Calculated properties

Compound & Symmetry & Theory & Result & lab value \\
\hline
alpha-spodumene (LiAlSi$_{2}$O$_{6}$) & - & r2SCAN & bulk modulus 147 GPa & bulk modulus = 138.3 GPa (low-pressure clinopyroxene C2/c, single crystal, single-crystal X-ray diffraction compression) \\
Ba$_{3}$FeO$_{4}$ & P6$_{3}$/m & r2SCAN with spin-orbit coupling in second variation & anisotropy constant K in r2SCAN -0.74 MJ/m³; anisotropy energy per magnetic atom in r2SCAN -0.724 meV; orbital moment of the most magnetic atom in r2SCAN 0.035 μB & - \\
YNbN2I2 & P21/m & r2SCAN+D4 & formation energy -1.40 eV per atom & - \\
HgZnF4 & I41/a & r2SCAN+rVV10 & net magnetic moment 0.00 μB per atom & - \\
CuCl2 & C2/c & r2SCAN & spin polarisation of a current along its best direction 0.0 %; largest altermagnetic splitting 0.00 eV; mean altermagnetic splitting 0.000 eV; lead of the best altermagnetic order over the best other -17.8 meV per magnetic atom & - \\
YF3 & Pmmn & r2SCAN & formation energy -4.32 eV per atom & YF3 (orthorhombic, Pnma): formation enthalpy = -410.7 kcal/mol (298 K) \\
BaSrZr$_{2}$O$_{6}$ & Fm$\bar{3}$m & r2SCAN & volume 14.6 Å³ per atom & - \\
InCr$_{5}$S$_{8}$ & Cm & r2SCAN & volume 18.5 Å³ per atom & - \\
Rb$_{2}$ZnFe$_{2}$S$_{4}$ & P4$_{2}$/nnm & r2SCAN & net magnetic moment 0.00 μB per atom & - \\
SmZn2Al2 & I4/mmm & r2SCAN & volume 18.6 Å³ per atom & - \\
zinc-blende CdSe & F-43m & r2SCAN & calculated band gap 1.04 eV & band gap = 1.7 eV (zincblende, 300 K) \\
GdZnSn$_{2}$ & P4/nmm & r2SCAN & bulk modulus 65 GPa & - \\
La$_{2}$Ti$_{2}$SiO$_{9}$ & C2/m & DD-r2SCANH with spin-orbit coupling & calculated band gap 5.00 eV & - \\
ordered Cs$_{0.75}$Rb$_{0.25}$I & Im$\bar{3}$m & r2SCAN & net magnetic moment 0.00 μB per atom & - \\
Hf$_{2}$SnO$_{6}$ & Pbcn & HSE06, on the structure from r2SCAN, of the electrons alone, at long wavelengths & refractive index in HSE06 2.013; birefringence in HSE06 0.055 & - \\
CuHgSeBr & Pmma & r2SCAN+rVV10 & net magnetic moment 0.00 μB per atom & - \\